DFT results

With PBEsol, we obtain for TiSi$_2$C$_3$ in P6$_3$mc a calculated bandgap energy of 1.21 eV.

Calculations on MnCo in Pmma (+1% biaxial strain in the (001) plane, other dimensions held) with r²SCAN yield a lowest zone-centre optic mode frequency (negative when imaginary) of 152.3 1/cm.

With LDA, we obtain for 2H-CrS$_2$ in P6$_3$/mmc (+5.4% shear strain between [11-20] and [0001]) an E$_{strained}$ − E$_{unstrained}$ of 0.704 meV/atom and a τ$_{shear}$ of 0.177 GPa.

With r²SCAN, we obtain for InGaAl6N8 in P3m1 (remark: doubtful: two programs disagree under PBEsol) a c-axis component of the lattice thermal conductivity tensor at 300 K of 30.19 W/m·K.

In the lab, AgAlSe2 (I-42d) shows a band gap of 2.55 eV (chalcopyrite). With HSE06, we obtain for chalcopyrite AgAlSe$_2$ in I$\bar{4}$2d a calculated minimum direct band gap of 2.326 eV.

With MS-PBEl, we obtain for V$_2$Al$_3$ in C2/m an enthalpy of formation of -0.25 eV per atom.

With r²SCAN, we obtain for MgTa2S6 in Imm2 (remark: without LO-TO splitting) a maximum zone-center phonon frequency (no LO-TO splitting) of 474 1/cm.

When TlF (P4/nmm) is measured, the volume is 21.91 Å³/atom (diffraction). With rVV10, we obtain for TlF in P4/nmm a volume of 21.5 Å^3/atom.

Calculations on Zn$_3$SnTe$_4$ in I$\bar{4}$2m with PBEsol yield a lowest zone-centre optic mode frequency (negative when imaginary) of 23.28 1/cm.

With LDA, we obtain for ZrRuFeSn in F-43m (+2.4% uniaxial strain along [110], other dimensions held) a density of states within about 0.2 eV of the Fermi energy of 0.183 states/eV per atom, an avg. Fermi velocity v$_F$ of 2.117 10⁵ m/s, an E$_{strained}$ − E$_{unstrained}$ of 9.009 meV/atom and a tension-positive uniaxial stress of 7.756 GPa.

Calculations on purple gold (AuAl$_2$) (-0.5% biaxial strain in the (111) plane) with EAM (force field) yield an E$_{strained}$ − E$_{unstrained}$ of -1.283 meV/atom and a mean in-plane stress σ$_∥$ (positive = tensile) of 1.593 GPa.

Calculations on Li$_5$In$_4$ in P$\bar{3}$m1 with SCAN+rVV10 (remark: doubtful: it includes the strain energy of another functional's geometry) yield an enthalpy of formation of -0.46 eV per atom.

Calculations on RuN$_2$ in Pnnm with MACE-MPA-0 (machine-learned potential) yield an enthalpy of formation of 0.33 eV per atom.

With LDA, we obtain for Ba2GaAl in R3m (+4.5% biaxial strain in the (0001) plane) (remark: doubtful) an avg. Fermi velocity v$_F$ of 2.341 10⁵ m/s.

With rVV10, we obtain for Zr$_2$PSe$_2$ in C2/m a volume of 22.9 Å^3/atom.

In experiments on SnSSe (alloy, P-3m1), the band gap is 1.59 eV (nanostructure, diffuse reflectance). Calculations on Janus SnSSe in P3m1 with LDA yield a calculated bandgap energy of 0.58 eV.

With PET-MAD-S 1.6 (machine-learned potential), we obtain for ordered Sc$_{0.125}$Ga$_{0.375}$Al$_{0.5}$N in P3m1 a compression modulus of 189 GPa.

With r²SCAN, we obtain for InCrO$_2$ in R$\bar{3}$m (+1.5% biaxial strain in the (11-20) plane, other dimensions held) a lowest zone-centre optic mode frequency (negative when imaginary) of 69.87 1/cm.

Calculations on ordered AlP$_{0.4}$As$_{0.2}$Sb$_{0.4}$ in R3m with r²SCAN yield a calculated minimum direct band gap of 1.089 eV.

With PBEsol, we obtain for NaScSe2 in I-42d a static relative permittivity of 8.9.

With HSE06, we obtain for PbZn$_3$Se$_2$Te$_2$ in Cm a calculated bandgap energy of 1.62 eV.

Calculations on ZnSF in C2 with HSE06 yield a calculated bandgap energy of 3.52 eV.

Calculations on InGaNBi in P3m1 with PET-OMAD-S (machine-learned potential) yield a lowest zone-centre optic mode frequency (negative when imaginary) of 18.46 1/cm.

With optPBE-vdW, we obtain for NaH$_4$WNS$_4$ in I$\bar{4}$ (remark: without LO-TO splitting) a maximum zone-center phonon frequency (no LO-TO splitting) of 3188 1/cm.

Calculations on CdHg$_2$S$_3$ in P1 with LDA (remark: doubtful: it includes the strain energy of another functional's geometry) yield a mixing energy relative to HgS and CdS in the P3221 structure of 5.563 meV/atom.

Calculations on Y$_2$IrAgC in P4/mmm with r2SCAN+SOC yield a density of states within about 0.4 eV of the Fermi energy of 0.319 states/eV per atom.

With PBEsol, we obtain for Ca3LaY3O9 in R3 a m$_e$* of 0.50 m_e.

Experimentally, Mg0.4Cd0.6Te (alloy, F-43m) has a band gap of 2.35 eV (film, 5 K). With HSE06, we obtain for ordered Mg$_{0.4}$Cd$_{0.6}$Te in R3m (-3% biaxial strain in the (10-10) plane, other dimensions held) a calculated minimum direct band gap of 2.116 eV, an E$_{strained}$ − E$_{unstrained}$ of 18.13 meV/atom and a mean in-plane stress σ$_∥$ (positive = tensile) of -2.961 GPa.

Calculations on ZnSiAs$_2$ in R3m (at 6 GPa) with SCAN yield a density of states within about 0.2 eV of the Fermi energy of 0.112 states/eV per atom.

Calculations on AuCu$_4$InSn$_2$ in Pmm2 with HSE06 (remark: doubtful: it relaxed to a cell whose proportions differ from the given one's by over 8%) yield a volume of 18.4 Å^3/atom.

Calculations on HfW$_4$Se$_{10}$ in P$\bar{3}$m1 with rVV10 yield a lowest zone-centre optic mode frequency (negative when imaginary) of 12.67 1/cm.

With SevenNet-0 (machine-learned potential), we obtain for CdAlSiN$_3$ in P2$_1$ (+3% biaxial strain in the (100) plane, other dimensions held) (remark: without LO-TO splitting) a maximum zone-center phonon frequency (no LO-TO splitting) of 788 1/cm.